DFT results

alpha-calcium, under biaxial strain of -1.5% in the (001) plane / PBEsol / electrical resistivity at 300 K 10 μΩ cm; vs observed: unstrained Ca (Fm-3m): resistivity = 3.42 μΩ cm (under normal conditions)
Hf2CB (R-3m), on the lattice of Hf2CN / PBEsol / electrical resistivity at 300 K 7 μΩ cm
ZrNbCN (I4_1md) / PBEsol / electrical resistivity at 300 K 29 μΩ cm
B2 IrAl (Pm-3m) / PBEsol / electrical resistivity at 300 K 3 μΩ cm
YMg (Pm-3m), on the lattice of YZn / PBEsol / electrical resistivity at 300 K 39 μΩ cm
Al (aluminum), under biaxial strain of +0.5% in the (110) plane / PBEsol (remark: doubtful: the k-mesh, or the interpolation on it, may be too coarse) / electrical resistivity at 300 K 2 μΩ cm; vs observed: unstrained Al (Fm-3m): resistivity = 2.8 μΩ cm (bulk value)
L12 PtCu3, uniaxial strain ε = +2.4% along [001] / PBEsol / electrical resistivity at 300 K 4 μΩ cm; vs observed: unstrained PtCu3 (Pm-3m): resistivity = 2.7 μΩ cm (298 K, ordered, phonon part only)
rutile-type iridium oxide, under an applied pressure of 3 GPa / PBEsol / electrical resistivity at 300 K 8 μΩ cm; vs observed: IrO2 (rutile, P42/mnm) at ambient pressure: resistivity = 35 μΩ cm (bulk)
NbMoGe4 (P4/mmm) / PBEsol / electrical resistivity at 300 K 22 μΩ cm
InAuPdSn (P3m1) / PBEsol / electrical resistivity at 300 K 12 μΩ cm
SrAlSi (P-6m2) / PBEsol / electrical resistivity at 300 K 49 μΩ cm
rock salt hafnium nitride (Fm-3m), under an applied pressure of 5 GPa / PBEsol / electrical resistivity at 300 K 10 μΩ cm; vs observed: HfN (rock-salt, Fm-3m) at ambient pressure: resistivity = 33 μΩ cm (bulk, approximate)
famatinite Cu3SbS4 (I-42m), +1.5% shear strain between [110] and [001] / PBEsol (remark: doubtful) / electrical resistivity at 300 K 79 μΩ cm
MoVN2 (P-6m2), at the lattice parameters of NbVN2 / r2SCAN / electrical resistivity at 300 K 21 μΩ cm
cubic rhenium trioxide / r2SCAN / electrical resistivity at 300 K 6 μΩ cm; vs observed: resistivity = 10 μΩ cm (300 K)
MoSi2-type Ti2Pd (I4/mmm), +1.5% biaxial strain in the (001) plane / PBEsol / electrical resistivity at 300 K 16 μΩ cm
Ag2CuAl (P3m1) / PBEsol / electrical resistivity at 300 K 7 μΩ cm
fluorite-type CoSi2 (Fm-3m), -2% uniaxial strain along [001] / r2SCAN / electrical resistivity at 300 K 9 μΩ cm; vs observed: unstrained CoSi2 (fluorite, Fm-3m): resistivity = 15 μΩ cm (298 K, approximate)
fluorite-type AuIn2, +1% uniaxial deformation along [001], cell otherwise fixed / r2SCAN / electrical resistivity at 300 K 8 μΩ cm; vs observed: unstrained AuIn2 (Fm-3m): resistivity = 6.3 μΩ cm (273 K)
C15 ZrMo2 (Fd-3m) / r2SCAN / electrical resistivity at 300 K 13 μΩ cm
ScAuGe (P6_3mc), (0001) in-plane biaxial strain of +1%, no out-of-plane cell relaxation / PBEsol (remark: doubtful) / electrical resistivity at 300 K 60 μΩ cm; vs observed: unstrained ScAuGe (P63mc): resistivity = 60 μΩ cm (polycrystal, 300 K)
Pt2Al3 (P-3m1) / r2SCAN / electrical resistivity at 300 K 6 μΩ cm
LaAl2Ge2 (P-3m1) / PBEsol / electrical resistivity at 300 K 22 μΩ cm
AuCu3-type ScGa3, under biaxial strain of -0.75% in the (111) plane / PBEsol / electrical resistivity at 300 K 12 μΩ cm